Simulation summary

Ge2Te3(0001) surface [P-31m, No. 162] | r2SCAN+D4 | ionization potential (IP) 5.5 eV
Zr3V3C [Fd-3m, No. 227], compare: mixture | RPBE | RPBE equilibrium volume 16.67 Å³/atom | energy of formation E_f at the RPBE level -0.202 eV atom⁻¹ | maximum atomic moment m_max at the RPBE level 0.00 Bohr magnetons
CuBe15O16(0 0 1) surface [Cm, No. 8] | r2SCAN meta-GGA | surface energy γ 1.4 J m⁻²
InSb3Te6 [P21/m, No. 11] | r2SCAN+rVV10 | crystallographic density D_x 6.06 g/cm³ | energy above the lowest-energy combination of other phases 72 meV per atom | cohesive energy 2.73 eV atom⁻¹
Sr2CdBi2 [Cmc21, No. 36] | r2SCAN+rVV10 | net magnetic moment μ 0.0 μB/atom
Pd12Au6Sn [R-3], (0001) surface | r2SCAN meta-GGA | surface energy γ 1.3 J m⁻²
Ge2ON2 [Cmc21, No. 36] | r2SCAN meta-GGA | V/N 14 Å³/atom; vs expt.: volume 13.68 Å³/atom (diffraction)
ZnSnF6 [R-3, No. 148] | r2SCAN+rVV10 | V/N 13 Å³/atom; vs expt.: volume 13.55 Å³/atom (diffraction)
Fe3Pt4Al [P4/mmm, No. 123] | r2SCAN meta-GGA | formation enthalpy -0.5 eV atom⁻¹
β-DyAl3 [R-3m, No. 166] | r2SCAN meta-GGA | V/N 19 Å³/atom
Na2ZnGeS4 [I-4, No. 82] | r2SCAN+rVV10 | V/N 22 Å³/atom
Ba2Cu2O3 [C2/m, No. 12] | an optimally tuned hybrid (PBE-based, with a spin-orbit correction) | min. direct gap minus E_g (optimally tuned hybrid DFT) 0.07 eV